Simulation summary

When a neutral H interstitial in GaAl6As7 (I-4m2) (28-atom cell) is calculated with r²SCAN (remark: doubtful), the theoretical widest gap near the Fermi level is 1.473 eV.
We ran GGA-PBEsol on Li_Zn in Zn₃Ga₂Se₆ (R3) (1/9 substitution) and found that its theoretical widest gap near the Fermi level is 1.119 eV and its theoretical gap between filled and empty levels is 0.000 eV.
We ran HSE on CdZnGeO₄ (Cmcm) and found that its theoretical widest gap near the Fermi level is 3.082 eV and its theoretical gap between filled and empty levels is 3.082 eV.
We ran LDA on Si5Ge7N16 (P1) and found that its theoretical widest gap near the Fermi level is 3.453 eV and its theoretical gap between filled and empty levels is 3.453 eV.
We ran HSE on Ta_In in copper indium telluride (CuInTe₂) (I4̄2d) (1/8 substitution) and found that its theoretical widest gap near the Fermi level is 0.736 eV, its theoretical gap between filled and empty levels is 0.736 eV, its net spin moment of the cell is 2 μB and its largest spin moment on one atom is 1.317 μB. In experiments on undoped CuInTe2 (I-42d), the band gap is 0.95 eV.
When Ba substituting for Rb in RbCN5O2 (P1) (1 in 4) is calculated with r²SCAN50 (remark: doubtful), the theoretical widest gap near the Fermi level is 4.374 eV.
We ran r²SCAN on S_O (site 3 of 4) in hexagonal YGaO₃ (P6₃cm) (1/18 substitution) and found that its theoretical widest gap near the Fermi level is 3.152 eV and its theoretical gap between filled and empty levels is 3.152 eV.
We ran DD-r²SCANH on O_H (site 1 of 2) in CsMgH₃ (R3̄m) (doped with 11.1% oxygen) and found that its theoretical widest gap near the Fermi level is 3.059 eV, its theoretical gap between filled and empty levels is 1.236 eV, its net spin moment of the cell is 1 μB and its largest spin moment on one atom is 0.694 μB.
We ran DD-r²SCANH on neutral Ca_Ba in Ba₄CaF₁₀ (I4/m) (30 atoms/cell) and found that its theoretical widest gap near the Fermi level is 11.46 eV and its theoretical gap between filled and empty levels is 11.46 eV.
When Br_O in LiNbO3-type zinc metastannate (R3c) (1/24 substitution) is calculated with LDA, the theoretical widest gap near the Fermi level is 0.751 eV and the theoretical gap between filled and empty levels is 0.000 eV. Measurements on undoped ZnSnO3 (R3c) find a band gap of 3.4 eV.
We ran HSE on Hf substituting for Mg in akimotoite (MgSiO3) (R-3) (1 in 14) and found that its theoretical widest gap near the Fermi level is 6.489 eV, its theoretical gap between filled and empty levels is 1.258 eV and its net spin moment of the cell is 2 μB. When undoped MgSiO3 (enstatite, Pbca) is measured, the band gap is 8.8 eV (300 K, normal-incidence specular reflectance).
We ran LDA on a freestanding sheet of ZrSn₂Se₆ and found that its theoretical widest gap near the Fermi level is 0.218 eV and its theoretical gap between filled and empty levels is 0.218 eV.
We ran DSH on Mg_Si in hafnium silicate (HfSiO₄) (I4₁/amd) (1/6 substitution) and found that its theoretical widest gap near the Fermi level is 5.582 eV, its net spin moment of the cell is 2 μB and its largest spin moment on one atom is 0.407 μB. In experiments on undoped HfSiO4 (amorphous), the band gap is 6.0 eV.
When a freestanding sheet of Re₂SSeTe₂ is calculated with HSE, the theoretical widest gap near the Fermi level is 1.752 eV and the theoretical gap between filled and empty levels is 1.752 eV.
When BeCN₂ (I4̄2d) is calculated with HSE, the theoretical widest gap near the Fermi level is 5.887 eV and the theoretical gap between filled and empty levels is 5.887 eV.
We ran GW (G₀W₀@PBEsol) on neutral Ga_Al (site 1 of 4) in InGa₃Al₄P₈ (R3m) (48 atoms/cell) and found that its theoretical widest gap near the Fermi level is 1.556 eV and its theoretical gap between filled and empty levels is 1.556 eV.
When neutral V_Al (6-fold site) in MgGaAlO₄ (Cm) (28 atoms/cell) is calculated with LDA, the theoretical widest gap near the Fermi level is 3.083 eV and the theoretical gap between filled and empty levels is 0.000 eV.
When P substituting for Se in a sheet of TeSe2 (1 in 24) is calculated with LDA, the theoretical widest gap near the Fermi level is 1.381 eV and the theoretical gap between filled and empty levels is 0.000 eV.
When Ca substituting for K in KLaO2 (P63/mmc) (1 in 8) is calculated with GGA-PBEsol, the theoretical widest gap near the Fermi level is 3.548 eV and the theoretical gap between filled and empty levels is 0.000 eV.
We ran HISS on neutral V_S (2-fold site) in TlPS₃ (Immm) (40 atoms/cell) and found that its theoretical widest gap near the Fermi level is 3.200 eV and its theoretical gap between filled and empty levels is 3.200 eV.
When alpha-cristobalite germanium dioxide (P4₁2₁2) is calculated with PBE0@PBE, the theoretical widest gap near the Fermi level is 6.133 eV and the theoretical gap between filled and empty levels is 6.133 eV. In the lab, GeO2 (rutile, P42/mnm) shows a band gap of 4.68 eV (10 K, optical absorption).
We ran HSE on Li8Mn4Br15Cl (Imm2) and found that its theoretical widest gap near the Fermi level is 4.448 eV, its theoretical gap between filled and empty levels is 4.448 eV and its largest spin moment on one atom is 4.658 μB.
We ran HSE on S_O in BiGaO₃ (R3̄) (1/24 substitution) (remark: doubtful: it relaxed to a cell whose proportions differ from the given one's by over 8%) and found that its theoretical widest gap near the Fermi level is 4.031 eV and its theoretical gap between filled and empty levels is 4.031 eV.
When Cd_Zn in Ag₂ZnSiO₄ (Pc) (1/4 substitution) is calculated with r²SCANh, the theoretical widest gap near the Fermi level is 1.750 eV and the theoretical gap between filled and empty levels is 1.750 eV.
When tetragonal lead titanate (P4mm) is calculated with HSE, the theoretical widest gap near the Fermi level is 3.063 eV and the theoretical gap between filled and empty levels is 3.063 eV.
When S_O in CaScAsO (Pmma) (1/8 substitution) is calculated with HISS, the theoretical widest gap near the Fermi level is 0.973 eV and the theoretical gap between filled and empty levels is 0.973 eV.
When neutral Hᵢ in HZO (HfZrO₄) (I4₁/a) (24 atoms/cell) is calculated with LDA, the theoretical widest gap near the Fermi level is 3.614 eV and the theoretical gap between filled and empty levels is 0.000 eV.
When RbVN2 (Fd-3m) is calculated with PBE0, the theoretical widest gap near the Fermi level is 1.927 eV and the theoretical gap between filled and empty levels is 1.927 eV.
When Se_O (site 3 of 3) in zirconium molybdate (ZrMo₂O₈) (C2/m) (1/48 substitution) is calculated with HISS, the theoretical widest gap near the Fermi level is 3.005 eV and the theoretical gap between filled and empty levels is 3.005 eV.
When Te substituting for Al in chalcopyrite AgAlS2 (I-42d) (1 in 10) is calculated with WC, the theoretical widest gap near the Fermi level is 0.730 eV and the theoretical gap between filled and empty levels is 0.271 eV. In experiments on undoped AgAlS2 (I-42d), the band gap is 3.19 eV (single crystal, 300 K, thermoreflectance).
When In substituting for Cd (site 2 of 6) in Cd3ZnS3Te (P1) (1 in 12) is calculated with HSE, the theoretical widest gap near the Fermi level is 1.397 eV and the theoretical gap between filled and empty levels is 0.000 eV.
We ran PBEsol+D3 on Sn substituting for Si in Lu2GeSiO7 (Cm) (1 in 4) and found that its theoretical widest gap near the Fermi level is 3.779 eV and its theoretical gap between filled and empty levels is 3.779 eV.